First-principles data

formula & symmetry & case & method & V/N [Å3/atom] & measured \\
\hline
TaNb$_5$Mo$_6$Al$_4$ intermetallic & C2 & (001) plane strained biaxially by -1.2% & SevenNet-l3i5 (machine-learned potential) & 16 & - \\
Lu$_3$NiGa$_5$ intermetallic & P$\bar{6}$2m & uniaxial strain ε = +0.5% along [0001] & MACE-MPA-0 (machine-learned potential) & 18 & - \\
PbTiO2S & P4/mmm & - & DFT (PBE) & 16 & - \\
PbHgSSe & P3m1 & - & PET-OMAD-S (machine-learned potential) & 32 & - \\
TaSi5C6 & P3m1 & -0.8% biaxial strain in the (11-20) plane & DFT (PBEsol) & 11 & - \\
cadmium zinc telluride Cd$_2$ZnTe$_3$ & Imm2 & (010) plane strained biaxially by -3% & PET-MAD-S 1.6 (machine-learned potential) & 32 & - \\
Pb$_3$SeTe$_2$ & P$\bar{3}$m1 & - & GFN1-xTB (tight binding) & 29 & - \\
BaLi4La & F-43m & - & PET-MAD-S 1.6 (machine-learned potential) & 30 & - \\
tungsten sulfide WS$_2$ & P6$_3$/mmc & (0001) plane strained biaxially by -2% & vdW-DF-cx & 17 & unstrained WS2 (P63/mmc): volume 17.68 Å³/atom (diffraction) \\
trigonal Te & P3221 & +2.4% uniaxial strain along [0001] & PBE+D3(BJ) & 32 & unstrained Te (P3121): volume 34.00 Å³/atom (diffraction) \\
magnesium zinc selenide MgZn$_2$Se$_3$ & P3m1 & pressure: 2 GPa & MACE-MPA-0 (machine-learned potential) & 24 & - \\
Pt2Si & Pnma & - & DFT (PBEsol) & 14 & Pt2Si (I4/mmm): volume 15.49 Å³/atom (diffraction) \\
AlInSbAs & Pmm2 & - & WC & 28 & - \\
ZnPb$_2$SSe$_2$ & I$\bar{4}$m2 & - & r2SCAN meta-GGA & 32 & - \\
barium silicide BaSi & Cmcm & pressure: 0.5 GPa & SevenNet-l3i5 (machine-learned potential) & 31 & BaSi (Cmcm) at ambient pressure: volume 30.97 Å³/atom (diffraction) \\
ordered AlP$_{0.375}$As$_{0.625}$ & Cm & Cm site ordering, fraction of unlike pairs = 46% & DFT (PBE) & 22 & - \\